First-principles data

cubic BaSnO3 (Pm-3m) by PBEsol -> V/N 14 Å^3/atom; vs measured: volume 13.87 Å³/atom (diffraction)
LiBiTi2O6 (P4mm) by vdW-DF3-opt1 (remark: without LO-TO splitting) -> highest-frequency Γ mode without LO–TO splitting 796 cm-1
Be2Hg2Zn3Te7 (R3m) by HSE06 -> V/N 29 Å^3/atom
NiCuAs (P4/nmm), at the lattice parameters of NiZnAs by r2SCAN -> product of resistivity and electron mean free path along the c direction 9.219 10⁻¹⁶ Ω m²
IrPtGeSi (Pmc21) by rMS-RPBEl (remark: doubtful: it includes the strain energy of another functional's geometry) -> formation energy from the elements -0.6 eV atom⁻¹
AuNi2Zn (I-4m2) by MACE-MPA-0 (machine-learned potential) -> GH 47.88 GPa, polycrystalline Young's modulus (Hill) 129.8 GPa, elastic constant C11 179.8 GPa, elastic constant C12 133.9 GPa, elastic constant C13 131.5 GPa, elastic constant C33 192.8 GPa
Nb2PtAl3 (P63/mmc) by HSE06 -> bulk modulus B 182 GPa
ordered TiTaSe0.75S0.25 (I4mm) by r2SCAN (remark: doubtful: it includes the strain energy of another functional's geometry) -> formation energy from the elements -0.9 eV atom⁻¹
GeSiO4 (Cmmm), +1.6% biaxial strain in the (010) plane by HSE06 -> calculated direct band gap 4.823 eV
Li4CuNI2 (Immm) by AK13 -> calculated E_gap 2.0 eV
Cu3Pd (R-3m) by r2SCAN -> V/N 13 Å^3/atom; vs measured: Cu3Pd (P4/mmm): volume 12.50 Å³/atom (diffraction)
spinel ZnGa2O4 (Fd-3m), +3% uniaxial strain along [110], other dimensions held by B1WC -> calculated E_gap 3.8 eV
BaMgZrSe4 (P4/nbm), +1.6% biaxial strain in the (001) plane by r2SCAN -> calculated direct band gap 2.859 eV
LuS2 (C2/m) by r2SCAN -> ρ_calc 6.125 g/cm³, ⟨dNN⟩ 2.473 angstrom, unit-cell parameter a 8.732 angstrom, b-axis lattice constant 4.144 angstrom, c 7.196 angstrom, β (conventional cell) 95.38 degrees
Ru4NiPt3P4 (P-43m) by HSEsol -> V/N 14 Å^3/atom
ordered Ba1.5Sr0.5MgS3 (Cm) by PBEsol -> direction-averaged hole mass mh (harmonic mean) 0.608 m0, GH 21.26 GPa, polycrystalline Young's modulus (Hill) 54.47 GPa, isotropic Poisson ratio (VRH) 0.281, polycrystalline longitudinal sound velocity 4.238 km s⁻¹
Y6ZnGeN8 (P-42m) by PBEsol -> V/N 16 Å^3/atom
ordered Hf0.5Ti0.5V2 (F-43m) by LDA -> density of states within about 0.2 eV of the Fermi energy 1.991 states/eV per atom
Bi2O2S (P-3m1), under biaxial strain of +2% in the (0001) plane by SOGGA11 (remark: without LO-TO splitting) -> highest-frequency Γ mode without LO–TO splitting 383 cm-1
ordered Ga0.75Al1.25AsBi (R3m) by PBEsol (remark: metallic, and in good metals electrons carry most of the heat; the lattice part leaves out scattering by electrons, so may be too high) -> lowest zone-center optical phonon frequency (negative if imaginary) 20.01 cm-1, average κL at room temperature 6.561 W m-1 K-1, κ_lat ⊥ c at room temperature 7.990 W m-1 K-1, average κL at room temperature (isotopically pure) 6.586 W m-1 K-1
Ca2SnSe3 (P-3m1) by MS2 (remark: doubtful: it includes the strain energy of another functional's geometry) -> formation energy from the elements -1.5 eV atom⁻¹
Ba2Cu3O5 (Cmmm) by HSE06 -> formation energy from the elements -1.3 eV atom⁻¹
Bi2Ti4O11 (C2/m), +0.5% uniaxial strain along [010] by PET-OMAD-S (machine-learned potential) -> strain-induced change in total energy 0.217 meV per atom, uniaxial stress (tension positive) 1.173 GPa
GeAs2S4 (R-3m) by r2SCAN+rVV10 -> V/N 20 Å^3/atom